Calculated properties

lanthanum rhodium iridium oxide La2RhIrO6 [C2/m, #12] | r2SCAN meta-GGA | highest vibration at Γ, without the longitudinal shift: 597 cm⁻¹
O2Si [C2/c, #15] | r2SCAN meta-GGA | highest vibration at Γ, without the longitudinal shift: 1237 cm⁻¹ | share of the strongest infrared line between 770 and 1250 cm⁻¹ in the strength of all: 15 % | strength of the strongest infrared line between 770 and 1250 cm⁻¹: 392 km/mol per formula unit | strength per volume of all the infrared lines between 770 and 1250 cm⁻¹: 56.02 km/mol per Å³ | strongest infrared line between 770 and 1250 cm⁻¹: 1099 cm⁻¹ [measured: O2Si (rutile (stishovite), P42/mnm): highest zone-centre phonon 967 cm⁻¹ (Raman scattering)]
NaNbO3 [R3c] | r2SCAN meta-GGA | highest vibration at Γ, without the longitudinal shift: 916 cm⁻¹ | scattering efficiency of the strongest Raman line between 120 and 400 cm⁻¹: 1450.8 10⁻⁹ per cm and steradian | share of the strongest Raman line between 120 and 400 cm⁻¹ in the spectrum's area: 18 % | scattering efficiency of all the Raman lines between 120 and 400 cm⁻¹, longitudinal ones aside: 4698.0 10⁻⁹ per cm and steradian
lanthanum manganese oxide La2Mn2O7 [Fd-3m, #227] | r2SCAN+U | highest vibration at Γ, without the longitudinal shift: 595 cm⁻¹ | share of the strongest infrared line in the strength of all: 56 % | strength of the strongest infrared line: 7789 km/mol per formula unit | strength per volume of all the infrared lines: 102.39 km/mol per Å³ | frequency of the strongest infrared line: 323 cm⁻¹
Cu3Mg2TaO6 [P63/mcm] | r2SCAN+U | highest vibration at Γ, without the longitudinal shift: 801 cm⁻¹ | share of the strongest infrared line in the strength of all: 34 % | strength of the strongest infrared line: 2783 km/mol per formula unit | strength per volume of all the infrared lines: 57.77 km/mol per Å³ | frequency of the strongest infrared line: 625 cm⁻¹
titanium niobium nitride TiNb4N10 [P4/mmm, #123] | r2SCAN meta-GGA | highest vibration at Γ, without the longitudinal shift: 2146 cm⁻¹ | lowest optical vibration: 106 cm⁻¹ | root-mean-square frequency of the vibrations: 563 cm⁻¹
O3SeSi2 [Ima2, #46] | r2SCAN+rVV10 | highest vibration at Γ, without the longitudinal shift: 1139 cm⁻¹ | strongest Raman line between 120 and 400 cm⁻¹: 287 cm⁻¹ | scattering efficiency of the strongest Raman line between 120 and 400 cm⁻¹: 125.6 10⁻⁹ per cm and steradian | share of the strongest Raman line between 120 and 400 cm⁻¹ in the spectrum's area: 45 % | scattering efficiency of all the Raman lines between 120 and 400 cm⁻¹, longitudinal ones aside: 184.3 10⁻⁹ per cm and steradian
marcasite-type FeSe2 [Pnnm, #58] | r2SCAN meta-GGA | highest vibration at Γ, without the longitudinal shift: 317 cm⁻¹ | share of the strongest infrared line in the strength of all: 34 % | strength of the strongest infrared line: 412 km/mol per formula unit | strength per volume of all the infrared lines: 24.80 km/mol per Å³ | frequency of the strongest infrared line: 314 cm⁻¹
bismuth indium oxide BiInO3 [R3c, #161] | r2SCAN+rVV10 | highest vibration at Γ, without the longitudinal shift: 626 cm⁻¹ | frequency of the strongest infrared line: 234 cm⁻¹ | share of the strongest infrared line in the strength of all: 35 % | strength of the strongest infrared line: 1668 km/mol per formula unit | strength per volume of all the infrared lines: 66.77 km/mol per Å³
cubic MoNa2O4 | r2SCAN meta-GGA | highest vibration at Γ, without the longitudinal shift: 910 cm⁻¹ | strongest Raman line between 700 and 1400 cm⁻¹: 910 cm⁻¹ | scattering efficiency of the strongest Raman line between 700 and 1400 cm⁻¹: 105.3 10⁻⁹ per cm and steradian | share of the strongest Raman line between 700 and 1400 cm⁻¹ in the spectrum's area: 41 % | scattering efficiency of all the Raman lines between 700 and 1400 cm⁻¹, longitudinal ones aside: 140.4 10⁻⁹ per cm and steradian [measured: highest zone-centre phonon 888 cm⁻¹ (cubic spinel, powder, 300 K, Raman spectroscopy)]
O12Si3W2 [P1, #1] | r2SCAN meta-GGA | highest vibration at Γ, without the longitudinal shift: 1263 cm⁻¹ | share of the strongest infrared line between 770 and 1250 cm⁻¹ in the strength of all: 7 % | strength of the strongest infrared line between 770 and 1250 cm⁻¹: 1857 km/mol per formula unit | strength per volume of all the infrared lines between 770 and 1250 cm⁻¹: 43.07 km/mol per Å³
magnesium scandium sulfide Mg2ScS3 [P-3m1, #164] | r2SCAN+rVV10 | highest vibration at Γ, without the longitudinal shift: 385 cm⁻¹
calcium copper oxide Ca3Cu2O5 [Immm, #71] | r2SCAN+U | highest vibration at Γ, without the longitudinal shift: 641 cm⁻¹ | share of the strongest infrared line in the strength of all: 22 % | strength of the strongest infrared line: 1351 km/mol per formula unit | strength per volume of all the infrared lines: 51.25 km/mol per Å³
HfO6Se2 [R-3, #148] | r2SCAN+rVV10 | highest vibration at Γ, without the longitudinal shift: 941 cm⁻¹ | strongest Raman line between 120 and 400 cm⁻¹: 311 cm⁻¹ | scattering efficiency of the strongest Raman line between 120 and 400 cm⁻¹: 166.3 10⁻⁹ per cm and steradian | share of the strongest Raman line between 120 and 400 cm⁻¹ in the spectrum's area: 17 % | scattering efficiency of all the Raman lines between 120 and 400 cm⁻¹, longitudinal ones aside: 268.9 10⁻⁹ per cm and steradian